PET-OMat-S (machine-learned potential) gives Pd4Au4Ge in I4/mmm (remark: without LO-TO splitting) a highest phonon wavenumber at q = 0 (without LO–TO splitting) of 170 cm^-1.
PET-OMat-S (machine-learned potential) predicts that orthorhombic ordered In0.5Ga0.25Al0.25Sb in #38 has a volume per atom of 33.2 Å³ per atom.
DFT-r2SCAN gives rhombohedral ordered Si0.5Ge0.25Sn0.25 in #160 ((0001) biaxial strain, ε = +2.4%) a total energy per atom referenced to zero strain of 13.39 meV/atom and a half-trace of the in-plane stress tensor (compression negative) of 3.613 GPa.
r2SCAN+rVV10 gives monoclinic AuSn2Bi3 in #9 a DOS near EF (about ±0.4 eV) of 0.217 states/eV per atom.
DFT-r2SCAN gives triclinic ZnCrP2O7 in #1 a largest atomic spin magnetic moment of 3.352 μB.
DFT-PBEsol gives orthorhombic WPdPt in #63 (in the WPdNi lattice) a DOS near EF (about ±0.2 eV) of 0.549 states/eV per atom.
r2SCAN+D3(BJ) gives rhombohedral H3OCl in #160 an ω_max(Γ) of the simulation cell of 3030 cm^-1.
DFT (LDA) predicts that hexagonal lanthanum disilicide (LaSi2) in #191 has a DOS near EF (about ±0.4 eV) of 0.628 states/eV per atom.
PET-MAD-S 1.6 (machine-learned potential) predicts that trigonal Sc2CF2 in #164 has an elastic constant C44 of 36.06 GPa, a VRH Poisson's ratio of 0.171, a polycrystalline P-wave velocity of 5.706 km/s, a transverse elastic wave velocity in the polycrystal of 3.593 km/s and an elastic Debye temperature θD of 503.1 K.
MACE-MPA-0 (machine-learned potential) gives monoclinic Co3Pt6Cu2Ni in #12 a transverse elastic wave velocity in the polycrystal of 2.395 km/s and an elastic Debye temperature θD of 332.9 K.
HSE03 gives tetrataenite (NiFe) (+1.5% biaxial strain in (110), no Poisson relaxation) a lowest zone-center optical phonon frequency (negative if imaginary) of 196.7 cm^-1.
Experiment gives ZrNi2Si2 (I4/mmm) a volume of 13.61 Å³/atom (diffraction). DFT-HSE06 gives tetragonal ZrNi2Si2 in #139 a volume per atom of 13.5 Å³ per atom.
DFT-PBEsol predicts that monoclinic ordered Mg0.5Zn0.5SiAs2 in #7 has a directional harmonic mean hole mass ⟨1/mh*⟩⁻¹ of 0.227 m0, a G_VRH of 33.19 GPa, a Young's modulus E in the Hill approximation of 85.62 GPa, a VRH Poisson's ratio of 0.290 and a polycrystalline P-wave velocity of 5.207 km/s.
DFT-PBEsol gives tetragonal ZrTi2Ag in #123 a volume per atom of 18.0 Å³ per atom.
rVV10 gives tetragonal Tl4CuAg3S4 in #121 a volume per atom of 23.6 Å³ per atom.
DFT-PBEsol predicts that CaInI3 in Cmcm (remark: without LO-TO splitting) has a highest phonon wavenumber at q = 0 (without LO–TO splitting) of 191 cm^-1.
DFT-PBEsol gives tetragonal In4BP4As in #119 (at p = 1 GPa) (remark: without LO-TO splitting) a highest phonon wavenumber at q = 0 (without LO–TO splitting) of 505 cm^-1.
DFT-HSE06 gives FeCuS in P4/nmm an incompressibility of 50 GPa.
DFT (LDA) predicts that trigonal Ti2ZrS4Se2 in #156 ((0001) biaxial strain, ε = +1%) has a DOS near EF (about ±0.2 eV) of 0.254 states/eV per atom, a total energy per atom referenced to zero strain of 1.702 meV/atom and a half-trace of the in-plane stress tensor (compression negative) of 1.537 GPa.
PBEsol on HSE06 bands + SOC gives tetragonal InBN2 in #115 a direction-averaged μe at room temperature of 703.2 cm² V⁻¹ s⁻¹, a 300 K electron mobility parallel to the basal plane of 724.3 cm² V⁻¹ s⁻¹, an electron mobility along the c axis at room temperature of 661.0 cm² V⁻¹ s⁻¹, a 300 K hole mobility μp, avg. over crystal directions of 81.73 cm² V⁻¹ s⁻¹, a hole mobility in the ab plane at room temperature of 83.91 cm² V⁻¹ s⁻¹ and a c-axis hole mobility at room temperature of 77.37 cm² V⁻¹ s⁻¹.
DFT-r2SCAN predicts that trigonal Ga2AlPAs2 in #156 ((0001) biaxial strain, ε = -0.75%) has an εzz (z normal to the (0001) plane) of 0.347 %.
SCAN+rVV10 predicts that Ti3MoS2Se6 in Pmm2 has a calculated electronic band gap of 0.00 eV.
optB88-vdW predicts that orthorhombic CaZnAuAl in #36 has a DOS near EF (about ±0.2 eV) of 0.405 states/eV per atom.
PBEsol on HSE06 bands + SOC gives B2 barium telluride ((001) biaxial strain, ε = -1.5%) a direction-averaged μe at room temperature of 61.70 cm² V⁻¹ s⁻¹, an electron mobility at room temperature averaged over directions in the strained plane of 51.83 cm² V⁻¹ s⁻¹, a 300 K electron mobility, perpendicular to the plane of strain of 81.43 cm² V⁻¹ s⁻¹, a 300 K hole mobility μp, avg. over crystal directions of 64.38 cm² V⁻¹ s⁻¹, a μp (∥ strained plane, avg., 300 K) of 77.94 cm² V⁻¹ s⁻¹ and a μh (300 K, perpendicular to the strained plane) of 37.25 cm² V⁻¹ s⁻¹.
DFT-r2SCAN gives rhombohedral CsNa2YCl6 in #146 a lowest zone-center optical phonon frequency (negative if imaginary) of 38.41 cm^-1, a direction-averaged optical dielectric constant of 2.538, a direction-averaged n(0) of 1.593 and a birefringence Δn (ne − no) of -0.007.
MACE-MPA-0 (machine-learned potential) predicts that rhombohedral Hg7S5SeTe in #160 (remark: without LO-TO splitting) has a highest phonon wavenumber at q = 0 (without LO–TO splitting) of 203 cm^-1.
SOGGA predicts that CuHgAs in P63mc (remark: without LO-TO splitting) has a highest phonon wavenumber at q = 0 (without LO–TO splitting) of 207 cm^-1.
DFT-PBEsol predicts that Ru2Ge3 in P-4c2 (-1.5% biaxial strain in the (001) plane) (remark: without LO-TO splitting) has a highest phonon wavenumber at q = 0 (without LO–TO splitting) of 341 cm^-1.
SOGGA11 gives monoclinic CdInGaSe2Te2 in #5 a direction-averaged optical dielectric constant of 6.917 and a direction-averaged n(0) of 2.630.
optPBE-vdW gives Co2NiAl2 in R3m a net magnetic moment μ of 0.37 Bohr magnetons per atom.
CHGNet 0.3.0 (machine-learned potential) predicts that orthorhombic TaNb2Cr2Mo in #65 (+2.4% biaxial strain in (010), no Poisson relaxation) (remark: without LO-TO splitting) has a highest phonon wavenumber at q = 0 (without LO–TO splitting) of 229 cm^-1.
BLYP gives orthorhombic RbBa2TaO5 in #71 a direction-averaged optical dielectric constant of 4.051 and a direction-averaged n(0) of 2.013.